Calculated properties

PBEsol gives a neutral Pt-on-Ge antisite in Pt5PdGe2Si (space group Cm) (27-atom cell) a density of states within about 0.4 eV of the Fermi level of 0.421 states/eV per atom.
LDA predicts that Ru substituting for In in YInO3 (space group P63cm) (1 in 6) (remark: doubtful) has a calculated widest gap near the Fermi level of 1.231 eV. As measured, undoped YInO3 (P63cm) has a band gap of 3.8 eV (powder, diffuse reflectance edge).
r²SCAN predicts that ordered Hf<sub>0.5</sub>Ti<sub>0.5</sub>Br<sub>2.5</sub>I<sub>0.5</sub> (space group Cm, no. 8) has a largest spin moment on one atom of 1.482 μB.
HSE06 gives a (11-20)-cut slab of Mg<sub>2</sub>PbS<sub>3</sub> (approximately 8 Å thick, indexed in the ordered unit cell, with Sn on the outermost Pb sites) a calculated smallest direct gap of 2.263 eV.
vdW-DF2 gives K<sub>2</sub>LiAgSe<sub>2</sub> (space group P-4m2, no. 115) an elastic Debye temperature of 208.3 K.
PBEsol gives CsAlSe2 (space group Ama2) a mean electron effective mass of 0.31 m_e.
HSE06 gives a neutral Cu vacancy (site 1 of 3) in Cu<sub>2</sub>O<sub>3</sub> (space group Cmmm, no. 65) (30-atom cell, Cu-rich growth conditions) (remark: doubtful: it includes the strain energy of another functional's geometry) a formation energy of 4.84 eV.
HLE17 predicts that MgBe<sub>2</sub>S<sub>3</sub>(010) (space group Cc, no. 9) (5.5 Å thick film) has an electron affinity of 3.26 eV.
rev-vdW-DF2 gives LaRh6Ge3As (space group P-6m2) a density of states within about 0.4 eV of the Fermi level of 0.407 states/eV per atom.
HSE06 gives Sr<sub>3</sub>NiAu(110) (space group C2/m, no. 12) (12.0 Å thick film) a work function of 2.56 eV.
PBEsol+DMFT predicts that Co<sub>16</sub>Ga<sub>15</sub>Ni (space group Fm-3m, no. 225) has a largest lasting moment of a d shell in the paramagnet of 0.285 μB and a largest instantaneous moment of a d shell of 1.381 μB.
PBEsol gives MgPt<sub>2</sub>Al(100) (space group I4/mmm, no. 139) (10.2 Å thick film) a density of states within about 0.2 eV of the Fermi level of 0.425 states/eV per atom.
PBEsol gives a Ge-for-Sb substitution (next to 1 Ga and 3 In) in ordered In<sub>0.25</sub>Ga<sub>0.75</sub>As<sub>0.625</sub>Sb<sub>0.375</sub> (space group P3m1, no. 156) (1-in-9 replacement) a substitution energy of -0.04 eV.
PBEsol+D3(BJ) predicts that a Ge-for-As substitution in GaAs (space group P4<sub>2</sub>/mnm, no. 136) (1-in-16 replacement) (remark: doubtful: it includes the strain energy of another functional's geometry) has a substitution energy of 1.10 eV.
PET-OMAD-S (machine-learned potential) gives Pd3Te4 (space group R-3m) a volume of 22.8 Å³/atom.
rev-vdW-DF2 gives a neutral S interstitial in Cd2Zn2S3Se (space group Fmm2) (32-atom cell, from the pure elements) (remark: doubtful: it includes the strain energy of another functional's geometry) a formation energy of 1.39 eV.